DFT results

Formula & Space group & Case & Functional & Remark & Result & experimental value \\
\hline
MgFBr & P6₃/mmc & uniaxial strain ε = +2.4% along [1-100] & CHGNet 0.3.0 (machine-learned potential) & - & E_strain 0.331 meV atom⁻¹; applied uniaxial stress (σ > 0 for tension) 0.186 GPa & - \\
purple plague (AuAl2) & Fm-3m & +1.5% uniaxial strain along [001] & r2SCAN & - & density of states within about 0.2 eV of the Fermi energy 0.294 states/eV per atom; ⟨vF⟩ 11.11 10⁵ m/s; E_strain 0.987 meV atom⁻¹; applied uniaxial stress (σ > 0 for tension) 1.111 GPa & - \\
monoclinic Li₂ZrO₃ & C2/c & +3% equibiaxial strain in (001), other strain components zero & PBE & - & mean nearest-neighbor separation 2.107 angstrom; shortest center-to-vertex distance in the Li coordination polyhedron 2.074 angstrom; d_max from Li to its first coordination shell 2.525 angstrom & - \\
Pt₄S₅Te₂Se & - & 2D form & HSE03 & doubtful & electron affinity 4.0 eV & - \\
MnPd₂Li & Fm-3m & - & PBEsol & - & density of states within about 0.2 eV of the Fermi energy 0.295 states/eV per atom; ⟨vF⟩ 6.371 10⁵ m/s; spin polarization near the Fermi level -4.63 %; maximum local spin moment 3.787 μ_B & - \\
TiMoSe₄ & P-6m2 & under 6 GPa pressure & rev-vdW-DF2 & - & unit-cell parameter a 3.311 angstrom; cell length c 12.06 angstrom; crystal density 6.667 g/cc; mean nearest-neighbor separation 2.522 angstrom & - \\
Pb₂ZrHfO₆ & Pmm2 & -1% equibiaxial strain in (001) & rSCAN & doubtful & hole effective mass mh* harmonically averaged over directions 0.577 m_0 & - \\
Sn₂TiNbO₆ & P4/mmm & - & rSCAN & doubtful: it includes the strain energy of another functional's geometry & enthalpy of formation -2.3 eV atom⁻¹ & - \\
C15 LaPt₂ & Fd-3m & - & PET-MAD-S 1.6 (machine-learned potential) & - & atomic volume 20 Å3/atom & volume 19.43 Å³/atom (diffraction) \\
InAl₅N₃As₃ & P3m1 & - & PBE & - & atomic volume 17 Å3/atom & - \\
OsTcO₆ & P4/mmm & uniaxial strain ε = +0.5% along [001] & PBEsol & - & calculated energy band gap 0.0 eV & - \\
TaMoCo₆ & P-6m2 & - & MACE-MPA-0 (machine-learned potential) & - & atomic volume 12 Å3/atom & - \\
Pb2BiTaO6 & P4/mmm & at 12 GPa & CHGNet 0.3.0 (machine-learned potential) & - & atomic volume 14 Å3/atom & - \\
TaHfS₃Te & P3m1 & under 0.5 GPa pressure & LDA & - & density of states within about 0.2 eV of the Fermi energy 0.498 states/eV per atom & - \\
Hg₂SeTe & P3m1 & under uniaxial strain of +2.4% in the [11-20] direction, other dimensions fixed & LDA & - & E_strain 3.697 meV atom⁻¹; applied uniaxial stress (σ > 0 for tension) 1.583 GPa & - \\
In₄Se₃S & P3m1 & - & r2SCAN+D4 & - & enthalpy of formation -0.7 eV atom⁻¹ & - \\
CaCr₂F₈ & I422 & - & PBE+U & - & unit-cell parameter a 5.130 angstrom; cell length c 10.90 angstrom & - \\
Nb & Im-3m & - & r2SCAN & - & atomic volume 18 Å3/atom & volume 18.07 Å³/atom (diffraction) \\
BiRuLa₂O₆ & R3 & under 7.5 GPa pressure & PBE & - & atomic volume 14 Å3/atom & - \\
gaspéite (NiCO₃) & - & - & LDA+U & - & magnetic moment 0.0 μ_B/atom & - \\
ZrSiC₂ & P3m1 & - & PBEsol & doubtful: the cell is unstable against strain in DFT & elastic stiffness c11 278.0 GPa; elastic stiffness c12 101.8 GPa; elastic stiffness c13 105.5 GPa; elastic stiffness c33 331.6 GPa; elastic stiffness c44 -26.32 GPa & - \\
Si-XII & - & uniaxial strain ε = -1% along [0001] & Stillinger-Weber (force field) & - & atomic volume 18 Å3/atom & unstrained Si (Fd-3m): volume 20.02 Å³/atom (298 K, diffraction) \\
SnTeO₄ & Cmmm & - & PBE+D3(BJ) & - & hole effective mass mh* harmonically averaged over directions 0.626 m_0 & - \\
ScInN₂ & R-3m & +1% equibiaxial strain in (0001) & MACE-MPA-0 (machine-learned potential) & - & E_strain 2.996 meV atom⁻¹; average in-plane stress (tensile positive) 3.853 GPa & - \\
YAlO₃ & R-3c & +1.5% equibiaxial strain in (0001) & PBE & - & unit-cell parameter a 5.385 angstrom; cell length c 12.66 angstrom; crystal density 5.135 g/cc; mean nearest-neighbor separation 1.994 angstrom; shortest center-to-vertex distance in the Y coordination polyhedron 2.264 angstrom; d_max from Y to its first coordination shell 2.264 angstrom & YAlO3 (orthorhombic, Pnma): density 5.35 g/cm³ (single crystal, undoped) \\
Sr₃Zr₂PbO₉ & P4/mmm & - & SevenNet-l3i5 (machine-learned potential) & - & enthalpy of formation -2.7 eV atom⁻¹ & - \\
LaGaO₃ & Imma & - & MACE-MPA-0+D3(BJ) (machine-learned potential) & - & ΔE (vs. Pm-3m phase) -53.51 meV atom⁻¹ & - \\
HfSi₃O₈ & P3 & at the lattice parameters of GeSi₃O₈ & HSE06@PBE & - & calculated energy band gap 6.9 eV & - \\
PtLiSi & F-43m & +1% equibiaxial strain in (001) & AM05 & - & atomic volume 16 Å3/atom & - \\
MgLa6Si & P4/mmm & - & r2SCAN & - & atomic volume 31 Å3/atom & - \\
CaCu₅ & P6/mmm & - & PBEsol & - & atomic volume 15 Å3/atom & - \\
Mo₄S₇Se & P3m1 & under 2 GPa pressure & optB88-vdW & - & hole effective mass mh* harmonically averaged over directions 0.836 m_0 & - \\